DFT results

We ran MS2 on BaNaP3O9 (#19) and found that its cell length a is 5.776 angstrom, its b lattice parameter is 11.087 angstrom and its c lattice constant is 12.317 angstrom. When it is measured, a = 5.785, b = 11.055, c = 12.278 Å (diffraction, on the paper's own axes). When potassium niobate (KNbO3) (#221) is calculated with HSE06 hybrid DFT, the cell length a is 3.981 angstrom. In experiments on KNbO3 (Pm-3m), a = 4.02 Å (perovskite, cubic perovskite cell).